| Compound | Space group | System | Functional | Remark | Result | observed |
|---|---|---|---|---|---|---|
| BAl3P3As | Pm | - | GFN1-xTB (tight binding) | - | B_0 82 GPa | - |
| Sc2ZrZn | P4/mmm | - | r²SCAN | - | V/N 21.2 Å^3/atom | - |
| Ag3NbS2SeTe | Cm | biaxially strained by -1% in the (001) plane | vdW-DF3-opt1 | - | E(ε) − E(0) 1.272 meV per atom; half-trace of the in-plane stress tensor (compression negative) -0.704 GPa | - |
| ordered AlP0.5As0.5 | Pmc2_1 | uniaxial strain ε = +1.5% along [100] | DSH | - | calculated E_g 2.42 eV | - |
| Al4Ni3Rh | Im-3m | - | r²SCAN | - | enthalpy of formation -0.76 eV per atom | - |
| Ga2MgSe4 | I-42m | - | PBEsol | - | elastic stiffness constant C33 46.73 GPa; elastic stiffness constant C44 20.54 GPa; ν_VRH 0.295 | - |
| Hg2LiS4Tl | I-42m | - | r²SCAN | - | electron effective mass m* 0.13 mₑ | - |
| CrIr3 | Pm-3m | - | LDA | - | near-Fermi-level density of states (DOS, window half-width ≈ 0.4 eV) 0.832 states/eV per atom; spin polarization ratio near the Fermi energy 31.68 %; maximum spin magnetic moment on a single atom 1.400 μB | - |
| Cs2NaInCl4 | P2/m | - | SevenNet-l3i5 (machine-learned potential) | - | B_0 16 GPa | - |
| half-Heusler IrSbZr | - | - | r²SCAN | - | elastic stiffness constant C44 79.71 GPa; ν_VRH 0.296; longitudinal sound velocity v_l (polycrystalline) 5.010 km/s; v_t (polycrystal) 2.697 km/s; Debye temperature Θ_D from the average sound velocity 324.2 K | longitudinal speed of sound 4.479 km/s (polycrystal, 97% dense, 295 K, ultrasonic measurement), transverse speed of sound 2.486 km/s (polycrystal, 97% dense, 295 K, ultrasonic measurement), Debye temperature 297 K (polycrystal, 97% dense, from elastic constants, from ultrasonic sound speeds) |
| Zr4Mo | C2/m | - | r²SCAN+SOC | - | near-Fermi-level density of states (DOS, window half-width ≈ 0.2 eV) 1.030 states/eV per atom | - |
| MgHfRuCu | F-43m | - | HSE06 | - | near-Fermi-level density of states (DOS, window half-width ≈ 0.2 eV) 0.564 states/eV per atom; Fermi velocity averaged over the Fermi surface 5.209 10⁵ m/s; G_VRH 42.61 GPa; VRH-averaged elastic modulus E 115.8 GPa; elastic stiffness constant C11 169.3 GPa; elastic stiffness constant C12 120.8 GPa | - |
| LiNbO6Sc2 | R3 | - | SevenNet-0+D3(BJ) (machine-learned potential) | - | V/N 11.6 Å^3/atom | - |
| SrGaB2O6 | R-3 | - | HSE06 | - | V/N 11.4 Å^3/atom | - |
| B2NP | P-4m2 | biaxially strained by -1.2% in the (110) plane | LDA | - | E(ε) − E(0) 4.369 meV per atom; half-trace of the in-plane stress tensor (compression negative) -7.114 GPa | - |
| CLu2S | P6_3/mmc | - | HSE06 | without LO-TO splitting | maximum zone-center phonon frequency (no LO-TO splitting) 579 cm-1 | - |